Calculated properties

Compound  Space group  Case  Method  Remark  Result  observed
tetragonal TaNb2Ga  P4/mmm  -  PET-OMAD-S (machine-learned potential)  without LO-TO splitting  top zone-centre optical mode 218 cm^-1  -
hexagonal RhRu3  P63/mmc  -  LDA (VWN)  doubtful  density of states N(E) averaged over approximately E_F ± 0.2 eV 0.940 states/eV per atom  -
tetragonal Cu2CaGeTe4  I-42m  (100) in-plane biaxial strain of -1.6%  HSE03  -  theoretical electronic band gap 1.19 eV  -
BaGd2O3  P-3m1  -  DFT-PBEsol  not the ground state  transverse acoustic velocity v_T in polycrystalline form 2.890 km/s; Θ_D (elastic) 379.7 K  -
half-Heusler TiIrSb  -  -  DFT (r2SCAN)  -  lattice constant a 6.139 Å; crystal density 10.39 g/cc; avg. NN distance r_NN 2.658 Å  -
Ti2ZrMoC4  Pmmm  -  DFT-PBEsol  -  density of states N(E) averaged over approximately E_F ± 0.2 eV 0.381 states/eV per atom; arithmetic mean of the Voigt and Reuss shear moduli 195.2 GPa; VRH Young's modulus 475.3 GPa; ν (Hill average) 0.218; polycrystalline longitudinal elastic wave velocity v_l 9.151 km/s; transverse acoustic velocity v_T in polycrystalline form 5.497 km/s  -
orthorhombic Cd2Be2S3Se  Pmm2  -  mBJ  -  average electron effective mass 0.29 m0  -
cubic CoAl2  Fm-3m  cell parameters taken from PtAl2  OFR2  -  magnetic moment 0.00 μB/atom  -
scheelite ScVO4  -  (001) in-plane biaxial strain of +1.5%  DFT (r2SCAN)  -  static k value 24.1  -
hexagonal SrZnAg  P-6m2  cell parameters taken from SrAuAg  DFT (r2SCAN)  doubtful  Fermi-surface average of v_F 5.810 10⁵ m/s; bulk resistivity × MFP, c direction 21.88 10⁻¹⁶ Ω m²  -
tetragonal Hf2Mn  I4/mmm  -  DFT (r2SCAN)  -  ΔH_f 0.07 eV atom⁻¹  -
orthorhombic W3Pt6CoCu2  Cmmm  -  DFT (r2SCAN)  -  density of states N(E) averaged over approximately E_F ± 0.4 eV 0.508 states/eV per atom; near-E_F spin polarization -11.47 %; highest Γ-point phonon frequency of the simulation cell 231.3 cm^-1; largest local magnetic moment (spin contribution) 2.135 μ_B; alloy formation enthalpy from the P4/mmm parent compounds WPt2Cu and WPt2Co -2.802 meV/atom  -
Hf2AlN MAX phase  P63/mmc  -  DFT-PBEsol  -  incompressibility 164 GPa  -
chalcopyrite AgInTe2  -  (100) in-plane biaxial strain of -2.4%  hybrid DFT (HSE06)  -  average volume per atom 33.6 A^3/atom  unstrained AgInTe2 (I-42d): volume = 33.02 Å³/atom (diffraction)
monoclinic CuCdGaTe3  Cm  -  DFT-PBEsol  -  ΔH_f -0.26 eV atom⁻¹  -
monoclinic In2SSeTe  P21/m  -  r2SCAN+D3(BJ)  without LO-TO splitting  top zone-centre optical mode 276 cm^-1  -